Calculated properties

formula  symmetry  system  method  calculated electronic band gap [eV]  measured
Y2HfGa2  -  (100) surface slab, about 14 Å thick (on the ordered crystal's own axes)  mTASK  0.00  -
HCoOCl  P6_3mc  (11-20) facet, 4.9 Å film  HSE06 hybrid DFT  3.89  -
B19 TiPd  Pmma  -  HSE12s  0.00  -
Ti3Zn2O  -  (001) film, about 8 Å thick (on the ordered crystal's own axes)  HSE06 hybrid DFT  0.00  -
Ba5Cd6  P-6m2  -  HSEsol+SOC  0.00  -
MgZnGa  C2/m  -  HSE06 hybrid DFT  0.00  -
RuIr2Si2  P-3m1  (11-20) facet, 11.9 Å film  r2SCAN+SOC  0.00  -
Hf2RuSi2  C2/m  -  optPBE-vdW  0.00  -
TiGeTe4  Cmc21  sheet, 1 layer  HISS+SOC  1.08  -
anticotunnite Li2O  -  (001) facet, 14.6 Å film  HSE06 hybrid DFT  3.91  bulk Li2O (Fm-3m): band gap = 8.0 eV
AuIn  Cmcm  (001) facet, 6.4 Å film  HSE06 hybrid DFT  0.00  bulk AuIn (phase not stated): band gap = 0 eV (a metal, no gap)
NbRu2NiAl2  Amm2  (010) surface, 8.4 Å film  HSE06 hybrid DFT  0.00  -